When tetragonal Mo2W2RuTa [I4/mmm, No. 139] is calculated with PET-OMat-S (machine-learned potential) (remark: without LO-TO splitting), the maximum zone-center phonon frequency (no LO-TO splitting) is 231 1/cm.
When BaMg2Au3 [P4/mmm] is calculated with PBEsol, the Hill shear modulus is 27.71 GPa, the Young's modulus (Voigt–Reuss–Hill average) is 72.96 GPa, the stiffness matrix element C11 is 78.83 GPa, the stiffness matrix element C12 is 49.56 GPa, the stiffness matrix element C13 is 56.19 GPa and the stiffness matrix element C33 is 140.3 GPa.
When 1T-NbSe2 [P-3m1] (+3% shear strain between [0001] and [11-20]) is calculated with TM, the density of electronic states g(E) within roughly 0.2 eV on either side of the Fermi level is 0.606 states/eV per atom and the average electron speed at the Fermi level is 4.540 10⁵ m/s.
We ran rev-vdW-DF2 on tetragonal MnGe4S5 [I4, No. 79] (ferromagnetic) and found that its net spin moment is 0.5 Bohr magnetons per atom.
When monoclinic RbCsO2 [C2/c, No. 15] (keeping the CsKO2 lattice) is calculated with evGW0@r2SCAN, the calculated bandgap energy is 4.2 eV.
When tetragonal Co4Mn3 [I4mm, No. 107] is calculated with PET-OMat-S (machine-learned potential) (remark: without LO-TO splitting), the maximum zone-center phonon frequency (no LO-TO splitting) is 275 1/cm.
We ran r²SCAN on CoCu2 [P-3m1] (-1.5% biaxial strain in the (0001) plane) and found that its net spin moment is 0.6 Bohr magnetons per atom.
We ran PET-OMat-S+D3(BJ) (machine-learned potential) on triclinic C2H5N11O2 [P-1, No. 2] and found that its volume per atom is 11 Å3/atom. Experiment gives it a volume of 10.44 Å³/atom (153 K, diffraction).
When monoclinic WTiZr2N4 [C2/m, No. 12] is calculated with r²SCAN, the lattice constant a is 10.20 Å, the length of lattice vector b is 3.136 Å, the c-axis lattice parameter is 5.559 Å, the mass per unit volume is 8.958 g/cm³, the average nearest-neighbor distance ⟨dNN⟩ is 2.165 Å and the angle between the a and c axes of the conventional cell is 101.4 °.
We ran LDA on tetragonal Zr2LaAg3 [P4/mmm, No. 123] and found that its density of electronic states g(E) within roughly 0.2 eV on either side of the Fermi level is 1.127 states/eV per atom.
When tetragonal Ag5F4Br [I4/m, No. 87] is calculated with LAK (remark: doubtful: it includes the strain energy of another functional's geometry), the formation energy from the elements is -1.3 eV/atom.
When orthorhombic SnRhSc [Pnma, No. 62] is calculated with PBEsol, the calculated bandgap energy is 0.0 eV.
When trigonal SnPb5Se6 [P-3m1, No. 164] (biaxial ε∥ = +3%, (11-20) plane) is calculated with GFN1-xTB (tight binding), the volume per atom is 26 Å3/atom.
When MnFe3PtNi3 [Cm] is calculated with MACE-MPA-0 (machine-learned potential) (remark: not the ground state; without LO-TO splitting), the maximum zone-center phonon frequency (no LO-TO splitting) is 262 1/cm.
When rhombohedral TmCsO2 [R-3m, No. 166] (keeping the RbTmO2 lattice) is calculated with PBEsol, the calculated bandgap energy is 0.0 eV.
When rhombohedral GeSn8C [R3m, No. 160] is calculated with PET-OMAD-S (machine-learned potential), the formation energy from the elements is 0.4 eV/atom.
When cubic Zn4CoY [F-43m, No. 216] is calculated with WC, the electron effective mass is 0.90 mₑ.
When tetragonal AlFe5Mn2 [I4/mmm, No. 139] is calculated with PBEsol (remark: doubtful), the degree of spin polarisation around EF is 41.46 %.
We ran PBE0-1/3 on triclinic zinc pyroarsenate (Zn2As2O7) [P-1, No. 2] and found that its photon energy at which the absorption coefficient reaches 10 μm⁻¹ is 6.956 eV, its 589 nm reflectivity is 7.020 %, its refractive index n (λ = 589 nm) is 1.721, its imaginary part of the refractive index at 589 nm is 0.000, its refractive index n (λ = 193 nm) is 2.002 and its imaginary part of the refractive index at 193 nm is 0.067.
We ran HSE06 on Na2Se5 [C2/m] (+1.5% shear strain between [001] and [010]) and found that its photon energy at which the absorption coefficient reaches 10 μm⁻¹ is 2.008 eV, its 589 nm reflectivity is 34.95 %, its refractive index n (λ = 589 nm) is 3.795, its imaginary part of the refractive index at 589 nm is 0.585, its refractive index n (λ = 193 nm) is 1.464 and its imaginary part of the refractive index at 193 nm is 1.485.
We ran MVS on tetragonal strontium thioaluminate (SrAl2S4) [I422, No. 97] and found that its electron effective mass is 0.60 mₑ.
When trigonal PbSrH2O2ClBr [P3m1, No. 156] (+0.8% [11-20] uniaxial strain) is calculated with PBEsol, the volume per atom is 19 Å3/atom.
We ran PBEsol on monoclinic Ta5Sb [P2/m, No. 10] and found that its Debye characteristic temperature from elastic data is 263.5 K.
We ran TM on LiCN [Pnma] (+3.6% shear strain between [001] and [010]) and found that its calculated bandgap energy is 5.8 eV.